DFT results

We ran r2SCAN meta-GGA on LaPdInGa2 (Imm2) (+3% biaxial strain in the (100) plane) and found that its DOS within ~0.2 eV of EF is 0.497 states/eV per atom, its elastic strain energy is 16.53 meV/atom and its half-trace of the in-plane stress tensor (compression negative) is 3.843 GPa.
We ran r2SCAN+D3(BJ) on TiBrI2 (Ama2) (+3% uniaxial strain along [010], other dimensions held) and found that its DOS within ~0.2 eV of EF is 0.599 states/eV per atom, its spin polarisation in the vicinity of the Fermi level is 99.83 %, its largest local spin magnetic moment μ_spin is 0.928 μ_B, its elastic strain energy is 1.779 meV/atom and its uniaxial stress (tension positive) is 0.499 GPa.
We ran sX-LDA on SrLaZn2Si2 (P-3m1) (+2.25% biaxial strain in the (0001) plane, other dimensions held) and found that its DOS within ~0.2 eV of EF is 0.398 states/eV per atom.
When YNi2 (Fd-3m) is calculated with DFT (PBEsol), the DOS within ~0.2 eV of EF is 0.514 states/eV per atom.
We ran HISS on CaMnIrGe2 (I-4m2) and found that its DOS within ~0.2 eV of EF is 0.321 states/eV per atom, its spin polarisation in the vicinity of the Fermi level is 18.29 % and its largest local spin magnetic moment μ_spin is 4.014 μ_B.
When Mn2V2Cr3Ru (Pmmm) is calculated with PBEsol+SOC (remark: doubtful), the DOS within ~0.2 eV of EF is 0.824 states/eV per atom, the largest local spin magnetic moment μ_spin is 2.266 μ_B and the magnitude of the largest atomic orbital magnetic moment is 0.024 μ_B.
When MoAg2 (Immm) is calculated with WC, the DOS within ~0.2 eV of EF is 0.936 states/eV per atom, the average electron speed at the Fermi level is 3.364 10⁵ m/s and the spin polarisation in the vicinity of the Fermi level is 37.97 %.
We ran DFT-LDA on Ta3VCo2 (Fmm2) (+1.5% uniaxial strain along [001], other dimensions held) and found that its DOS within ~0.2 eV of EF is 0.956 states/eV per atom.
When Zr6FeGaSn (P-6) (-1% biaxial strain in the (0001) plane) is calculated with r2SCAN meta-GGA, the DOS within ~0.2 eV of EF is 1.082 states/eV per atom, the elastic strain energy is 2.554 meV/atom and the half-trace of the in-plane stress tensor (compression negative) is -1.814 GPa.
We ran DFT (PBEsol) on CrRu3 (Pmmn) and found that its DOS within ~0.2 eV of EF is 0.989 states/eV per atom, its Hill-averaged shear modulus GH is 180.5 GPa, its polycrystalline Young's modulus (Hill) is 457.2 GPa, its Poisson's ratio νH in the Hill approximation is 0.267, its polycrystalline P-wave velocity is 7.035 km s⁻¹ and its polycrystalline transverse sound velocity is 3.967 km s⁻¹.
When CaCd (Pnma) is calculated with r2SCAN meta-GGA, the DOS within ~0.2 eV of EF is 0.772 states/eV per atom.
We ran r2SCAN meta-GGA on Lu2Mo2C3 (C2/m) (-0.75% biaxial strain in the (001) plane) and found that its DOS within ~0.2 eV of EF is 0.294 states/eV per atom, its elastic strain energy is 2.046 meV/atom and its half-trace of the in-plane stress tensor (compression negative) is -2.808 GPa.
We ran r2SCAN meta-GGA on Ca2LaPt2PdGa3 (Amm2) (at 6 GPa) and found that its DOS within ~0.2 eV of EF is 0.507 states/eV per atom.
When B2 RhAl (-1.5% biaxial strain in the (001) plane) is calculated with DFT (PBEsol), the DOS within ~0.2 eV of EF is 0.319 states/eV per atom, the average electron speed at the Fermi level is 5.247 10⁵ m/s, the elastic strain energy is 5.874 meV/atom and the half-trace of the in-plane stress tensor (compression negative) is -4.138 GPa.
When V5S4 (I4/m) (+2.4% biaxial strain in the (100) plane, other dimensions held) is calculated with DFT (PBEsol), the DOS within ~0.2 eV of EF is 0.680 states/eV per atom, the elastic strain energy is 15.11 meV/atom and the half-trace of the in-plane stress tensor (compression negative) is 7.177 GPa.
We ran r2SCAN meta-GGA on CrRu2 (C2/m) (+1.2% biaxial strain in the (001) plane) and found that its DOS within ~0.2 eV of EF is 0.986 states/eV per atom, its elastic strain energy is 6.089 meV/atom and its half-trace of the in-plane stress tensor (compression negative) is 6.311 GPa.
We ran PBEsol+D3(BJ) on ZnHg2SSe2 (P3m1) and found that its DOS within ~0.2 eV of EF is 0.442 states/eV per atom.
When Au2CoSn (Fm-3m) is calculated with rev-vdW-DF2 (remark: not the ground state), the DOS within ~0.2 eV of EF is 1.044 states/eV per atom, the average electron speed at the Fermi level is 2.845 10⁵ m/s, the spin polarisation in the vicinity of the Fermi level is -61.35 % and the largest local spin magnetic moment μ_spin is 1.512 μ_B.
When Fe6SnSi (P4/mmm) (+3.6% uniaxial strain along [110], other dimensions held) is calculated with DFT (PBEsol), the DOS within ~0.2 eV of EF is 0.824 states/eV per atom, the spin polarisation in the vicinity of the Fermi level is -24.61 %, the largest local spin magnetic moment μ_spin is 2.617 μ_B and the uniaxial stress (tension positive) is 7.258 GPa.
We ran DFT (PBEsol) on Ni2CoAl3 (P4/mmm) and found that its DOS within ~0.2 eV of EF is 0.505 states/eV per atom, its Hill-averaged shear modulus GH is 88.47 GPa, its polycrystalline Young's modulus (Hill) is 227.9 GPa, its C11 is 253.8 GPa, its C12 is 135.4 GPa and its C13 is 151.8 GPa.
We ran HSEsol on UGe2 (Cmmm) and found that its DOS within ~0.2 eV of EF is 0.456 states/eV per atom, its spin polarisation in the vicinity of the Fermi level is 5.18 % and its largest local spin magnetic moment μ_spin is 1.780 μ_B. Experimentally, it has an ordered moment of 1.42 μB (for U).
When Sc4AlSeS2 (P2/m) is calculated with r2SCAN meta-GGA, the DOS within ~0.2 eV of EF is 0.412 states/eV per atom, the Hill-averaged shear modulus GH is 50.71 GPa, the polycrystalline Young's modulus (Hill) is 126.6 GPa, the Poisson's ratio νH in the Hill approximation is 0.249, the polycrystalline P-wave velocity is 6.375 km s⁻¹ and the polycrystalline transverse sound velocity is 3.687 km s⁻¹.
We ran DFT (PBEsol) on UWN4 (P4/mmm) and found that its DOS within ~0.2 eV of EF is 0.381 states/eV per atom.
We ran r2SCAN meta-GGA on Cr8Ir (I4/mmm) (+3% uniaxial strain along [001], other dimensions held) and found that its DOS within ~0.2 eV of EF is 0.958 states/eV per atom and its uniaxial stress (tension positive) is 14.13 GPa.
We ran TASK on CaLa2Ni4Ga2 (C2/m) (+0.75% shear strain between [001] and [010]) and found that its DOS within ~0.2 eV of EF is 0.561 states/eV per atom.
When Sc4Co3 (R-3m) (on the lattice of Sc4Ir3) is calculated with HSE06 hybrid DFT, the DOS within ~0.2 eV of EF is 0.606 states/eV per atom.
We ran HSE12s on AuCd2SnBi (P3m1) and found that its DOS within ~0.2 eV of EF is 0.447 states/eV per atom.
When Pt2Pd3Si4 (P3m1) (at 2.5 GPa) is calculated with DFT (PBEsol), the DOS within ~0.2 eV of EF is 0.384 states/eV per atom.
We ran rSCAN on VAu (P4/mmm) (-1.5% uniaxial strain along [001]) and found that its DOS within ~0.2 eV of EF is 1.250 states/eV per atom and its average electron speed at the Fermi level is 3.449 10⁵ m/s.
We ran DFT (PBEsol) on Nb6V (R-3) (+0.75% biaxial strain in the (0001) plane) and found that its DOS within ~0.2 eV of EF is 1.483 states/eV per atom, its elastic strain energy is 1.019 meV/atom and its half-trace of the in-plane stress tensor (compression negative) is 1.180 GPa.
When Ru6CoCu (Pm-3) (on the lattice of Ru6CoAg) is calculated with r2SCAN meta-GGA, the DOS within ~0.2 eV of EF is 1.310 states/eV per atom, the spin polarisation in the vicinity of the Fermi level is 6.53 % and the largest local spin magnetic moment μ_spin is 2.004 μ_B.
We ran MVS on Al3N2Sb (Immm) and found that its DOS within ~0.2 eV of EF is 0.187 states/eV per atom.